DFT results

Task: estimate the r2SCAN meta-GGA result for Mo3WRh8 (Cm).
Answer: volume 14.2 Å³ per atom

Q: What does rev-vdW-DF2 give for ordered In0.75Ga0.25Te0.25Se0.5S0.25 (P2/m)?
A: The volume is 29.4 Å³ per atom.

Q: What does SevenNet-l3i5 (machine-learned potential) give for Nb3Si2 (P4/mbm)?
A: The volume is 16.1 Å³ per atom.

Q: What does HSE06 hybrid DFT give for ordered RhPSe0.25S0.75 (R3)?
A: The volume is 15.1 Å³ per atom.

Q: What does DFT-LDA give for K2Ag2TiS4 (P1)?
A: The volume is 22.5 Å³ per atom.

In experiments on ScCuO2 (R-3m), the volume is 12.75 Å³/atom (diffraction).
Q: What does HSE06 hybrid DFT give for delafossite ScCuO2 (R-3m)?
A: The volume is 12.8 Å³ per atom.

Task: estimate the PET-MAD-S 1.6+D3(BJ) (machine-learned potential) result for TiCl2 (R3m).
Answer: volume 19.0 Å³ per atom

Q: What does r2SCAN+D4 give for CuTeSeCl (P21/c)?
A: The volume is 25.3 Å³ per atom.

Q: What does DFT (PBEsol) give for SrIrSiGe2 (Fmm2)?
A: The volume is 19.3 Å³ per atom.

Q: What does PET-MAD-S 1.6 (machine-learned potential) give for Y2Al3S6 (C2)?
A: The volume is 20.5 Å³ per atom.

In the lab, FeGe (P213) shows a volume of 12.89 Å³/atom (diffraction).
Task: estimate the r2SCAN meta-GGA result for FeGe (Pm-3m).
Answer: volume 11.7 Å³ per atom

Task: estimate the r2SCAN meta-GGA result for Ti6In2N (Fm-3m).
Answer: volume 16.1 Å³ per atom

Task: estimate the DFT (PBEsol) result for ordered PuAs0.5P0.5 (P4/mmm).
Answer: volume 22.8 Å³ per atom

Task: estimate the SevenNet-0 (machine-learned potential) result for YMn3AlGa3O12 (R-3) (remark: not the ground state).
Answer: volume 10.1 Å³ per atom

Task: estimate the HSEsol result for Y4Fe4InGa (C2/m).
Answer: volume 19.3 Å³ per atom

Q: What does r2SCAN meta-GGA give for ScCoP (Pnma)?
A: The volume is 13.5 Å³ per atom.

Q: What does DFT (PBEsol) give for RhGaSb (F-43m)?
A: The volume is 19.0 Å³ per atom.

Task: estimate the r2SCAN meta-GGA result for MnPt4Zn3 (Pmmm).
Answer: volume 14.3 Å³ per atom

Experimentally, Rh2Sb (Pnma) has a volume of 15.89 Å³/atom (diffraction).
Q: What does PET-OMat-S (machine-learned potential) give for Rh2Sb (Pnma)?
A: The volume is 16.4 Å³ per atom.

Q: What does HSE06 hybrid DFT give for InSnAu4Sb2Bi4 (Pm)?
A: The volume is 27.2 Å³ per atom.

Task: estimate the PET-MAD-S 1.6+D3(BJ) (machine-learned potential) result for Hf2Zr3SSe9 (Cm).
Answer: volume 25.0 Å³ per atom

Q: What does PET-OMAD-S (machine-learned potential) give for ordered In0.5Al0.5P0.25As0.75 (P3m1)?
A: The volume is 24.8 Å³ per atom.

Q: What does r2SCAN+rVV10 give for V2Fe (P-3m1)?
A: The volume is 11.8 Å³ per atom.

Q: What does PET-OMAD-S (machine-learned potential) give for Ag5Te2Se (C2/c)?
A: The volume is 25.0 Å³ per atom.

Task: estimate the r2SCAN meta-GGA result for ordered K1.5Na0.5AuAs (Pm).
Answer: volume 27.9 Å³ per atom

Task: estimate the HISS result for ordered Ba0.5Sr0.5RuTeO6 (C2).
Answer: volume 14.5 Å³ per atom

Q: What does EAM (force field) give for Fe2Pd8Al (C2/m)?
A: The volume is 14.3 Å³ per atom.

Q: What does r2SCAN+rVV10 give for Hf4CoZn (P4/mmm)?
A: The volume is 18.4 Å³ per atom.

Q: What does DFT (PBEsol) give for Hf2V3W4 (Immm)?
A: The volume is 15.8 Å³ per atom.

Q: What does HSE06 hybrid DFT give for Tl6Cd2BiSb (Pm)?
A: The volume is 29.4 Å³ per atom.

Q: What does DFT (PBEsol) give for BaPb4Te2S3 (Imm2)?
A: The volume is 30.0 Å³ per atom.

Task: estimate the PET-MAD-S 1.6 (machine-learned potential) result for Cs2KIrF6 (Fm-3m).
Answer: volume 18.9 Å³ per atom